Computed values

At the HSE level, a (100)-oriented film of C5Ta2Zr3 (parent-cubic {211} orientation, thickness of about 14 Å, with replacement of the outermost tantalum by aluminum) shows a N(E) within ~0.2 eV of EF of 0.277 states/eV per atom. According to HSE, cadmium incorporated on the copper sublattice (site 3 of 3) in C3Cu2S3 [P-1, No. 2] (sublattice concentration 1/8) (remark: doubtful: the average over energy may be far from the value at the Fermi level itself, and can even change the other way) has a N(E) within ~0.4 eV of EF of 0.109 states/eV per atom. At the GGA-PBEsol level, CN2Nb2Zr [P-3m1, No. 164] shows a softest optical mode frequency at q = 0 (negative if unstable) of 141.2 cm⁻¹. At the HSE12s level, CsCd4P3 [P4/mmm] shows a theoretical widest band gap in the vicinity of the Fermi level of 1.194 eV and a theoretical gap between the highest occupied and lowest unoccupied levels of 1.194 eV. At the HSE level, a (0 0 1)-oriented surface of Cu4MnTe4 [I-42m, No. 121] (film 5.9 angstroms in thickness) shows a theoretical energy gap of 0.00 eV. According to GGA-PBEsol, arsenic incorporated on the germanium sublattice (site 2 of 2) in Ge2Si5Sn [Pmm2, No. 25] (sublattice concentration 1/8) (remark: doubtful) has an energy of substitution of 0.41 eV. At the GGA-PBEsol level, Ag6Au3Ni2Rh [Cmmm, No. 65] shows a formation enthalpy of 0.13 eV atom⁻¹. At the HSE06+D3 level, a freestanding sheet of S7SeSn3Zr [Pm, No. 6] (layer number N = 1) shows an ionization energy of 6.77 eV. According to HISS, TeO3 [R-3c] has a theoretical energy gap of 3.85 eV. In the lab, TeO3 (R-3c) shows a band gap of 3.1 eV (reanalysis of a published diffuse reflectance spectrum). According to GGA-PBEsol, aluminum incorporated on the gallium sublattice (site 1 of 3) in Ga5Zr3 [Cmcm, No. 63] (sublattice concentration 1/20) has a N(E) within ~0.4 eV of EF of 0.371 states/eV per atom. At the HSE level, a (1 0 1)-oriented surface of Ag2Au2La [I4/mmm, No. 139] (film 11.5 angstroms in thickness) shows a N(E) within ~0.2 eV of EF of 0.374 states/eV per atom. At the OFR2 level, F4KSm [Pnma, No. 62] shows a largest local spin magnetic moment μ_spin of 4.725 Bohr magnetons. At the HSE level, Pd2Sc2Sn [P4/mbm, No. 127] shows a N(E) within ~0.2 eV of EF of 0.375 states/eV per atom. At the GGA-PBEsol level, a (0001)-oriented surface of Ir3Rh [P63/mmc, No. 194] (film 11.0 angstroms in thickness) shows a work function φ of 5.64 eV. According to v2-sregTM, AsLa8S3Se4 [R-3m, No. 166] has a N(E) within ~0.4 eV of EF of 0.511 states/eV per atom. At the mBEEF level, Y6PbGeC2 [Fm-3m] shows a theoretical energy gap of 0.00 eV. According to r²SCAN+rVV10, a (0 1 0)-oriented surface of BiIn2IrO8 [Cmmm, No. 65] (film 10.4 angstroms in thickness) (remark: not the ground state; doubtful: it includes the strain energy of another functional's geometry) has a surface energy γ of 0.83 J/m2. At the HISS level, a neutral vacant iodine site (site 1 of 2) in I12NiSc7 [R-3, No. 148] (40-atom supercell) shows a total spin magnetic moment of the cell of 3 Bohr magnetons and a largest local spin magnetic moment μ_spin of 0.827 Bohr magnetons. According to HSE12, a (1 1 0)-oriented surface of HfNi2Te3 [C2/m, No. 12] (film 11.2 angstroms in thickness) has a work function φ of 5.05 eV. According to LDA, a (100)-oriented film of Au2Cu8Ge (slab thickness of about 13 Å, surface indexed in the ordered cell) has a N(E) within ~0.2 eV of EF of 0.333 states/eV per atom. According to r²SCAN, Cl substituting for O in Sr3GeO [Pnma] (1 in 8) has a cell parameter a of 7.302 Å, a unit cell dimension b of 10.22 Å, a lattice constant c of 7.187 Å, a ⟨d⟩ from the doped site to its 6 NNs of 2.852 Å and a per-atom volume change ΔV/V0 of 3.970 %. According to r²SCAN+SOC, tungsten incorporated on the arsenic sublattice in Ag3AsO4 [P-43n, No. 218] (sublattice concentration 1/4) has a N(E) within ~0.4 eV of EF of 0.052 states/eV per atom. At the PET-OMat-S (machine-learned potential) level, SeSn [I4/mmm, No. 139] shows a formation enthalpy of -0.42 eV atom⁻¹. Experiment gives SeSn (SOL-B) a formation enthalpy of -22.6 kcal/mol (298 K). According to GGA-PBEsol, a neutral vacant indium site (site 2 of 5) in AlAs3In5Sb3 [Pm, No. 6] (vs. pure elements, 24 atoms/cell) (remark: doubtful) has a defect formation enthalpy ΔHf of 2.43 eV. At the r²SCAN level, a (1 1 0)-oriented surface of CuInSn [F-43m, No. 216] (film 13.4 angstroms in thickness) shows a surface energy γ of 0.64 J/m2. According to SOGGA, a (1 0 0)-oriented surface of AuCuSr2 [P21/m, No. 11] (film 11.5 angstroms in thickness) has a N(E) within ~0.2 eV of EF of 0.492 states/eV per atom. According to r²SCAN, aluminum incorporated on the tin sublattice in MgPbS3Sn [P3m1, No. 156] (sublattice concentration 1/4) has an energy of substitution of -0.32 eV. According to r²SCAN, Hf5In8Y [P4/mbm, No. 127] (well-separated dopants) has a shortest Y–Y distance of 7.276 Å. At the HSE level, As2Ca2CdZn [P2/m, No. 10] shows a formation enthalpy of -0.81 eV atom⁻¹. At the SOGGA level, zinc incorporated on the cadmium sublattice in Ag2CdGeS4 [Pna21, No. 33] (sublattice concentration 1/4) (remark: doubtful: it includes the strain energy of another functional's geometry) shows an energy of substitution of -0.30 eV. At the HSE level, titanium incorporated on the germanium sublattice in stannite-type Cu2GeSe4Zn (sublattice concentration 1/4) shows a theoretical widest band gap in the vicinity of the Fermi level of 1.147 eV and a theoretical gap between the highest occupied and lowest unoccupied levels of 1.147 eV. As measured, undoped Cu2GeSe4Zn (I-4) has a band gap of 1.38 eV (powder, diffuse reflectance). At the GGA-PBEsol level, neutral antisite calcium on the magnesium sublattice in BiCa2MgSb [Cmc21, No. 36] (vs. pure elements, 30 atoms/cell) shows a defect formation enthalpy ΔHf of -0.22 eV.